DFT results

r2SCAN run on NaAgO2 (Cmcm, #63) finished: shear modulus = 18 GPa, Young's modulus = 49 GPa
PBE run on Ag2NdO4 (I41/a, #88) finished: volume = 13.7 Å³ per atom
r²SCAN+U run on RbAgCoF6 (P4/nmm, #129) finished: magnetic moment = 0.00 μB per atom
r²SCAN+rVV10 run on EuTaO4 (europium tantalate) (C2/c, #15) finished: volume = 12.6 Å³ per atom
r2SCAN run on MgCuP (P63/mmc) finished: density = 4.25 g/cm³, cohesive energy = 3.46 eV/atom, states at Fermi level = 0.07 per eV per atom
r²SCAN+rVV10 run on CsPrCdSe3 (Cmcm, #63) finished: density = 5.26 g/cm³, energy above competing phases = -5 meV/atom; vs expt.: density = 5.318 g/cm³ (orthorhombic, 153 K, calculated from X-ray cell)
r2SCAN run on RhGa3 (P42/mnm) finished: formation energy = -0.43 eV per atom; vs expt.: formation enthalpy = -0.4654 eV/atom (powder, high-temperature direct synthesis calorimetry)
r2SCAN run on Ni2BO4 (Fd-3m, #227) finished: volume = 8.0 Å³ per atom